GeBiSbTe₄, nanosheet, uniaxial ΔL/L0 = -1% along the in-plane direction orthogonal to a shortest lattice vector by GGA-PBEsol → calculated minimum direct band gap 0.574 eV
Pb2ZrTiO6 in Pmm2 by GGA-PBE → static relative permittivity 144 [measured: PbZr0.5Ti0.5O3 (alloy, P4mm): static permittivity = 641 (298 K, capacitance bridge)]
orthorhombic SnGe₃O₈ in Immm, ε_[010] = +1.2%, uniaxial by HSE06@PBE → calculated band-gap energy 2.9 eV
2H-silicon carbide, -1.5% [0001] uniaxial strain, lateral dimensions fixed by HSE06@PBE → calculated band-gap energy 3.3 eV [measured: unstrained SiC (2H, P63mc): band gap = 3.3 eV]
Li4NH in I41/a, +2% biaxial strain in the (100) plane by GGA-PBEsol → effective mass of electrons 0.47 m_0
tetragonal SnSi₄C₅ in I4̄m2, biaxial ε∥ = +1.5%, (100) plane by GFN1-xTB (tight binding) → hole effective mass (harmonic mean over directions) 0.807 m_0, strain energy per atom 7.081 meV atom⁻¹, average in-plane stress (tensile positive) 6.346 GPa
rhombohedral Li₄MgCr₃O₈ in R3̄m by PBE+U → E_form -2.4 eV per atom
Ag2BiAsS4 in C2/m by PET-OMat-S+D3(BJ) (machine-learned potential) → E_form -0.2 eV per atom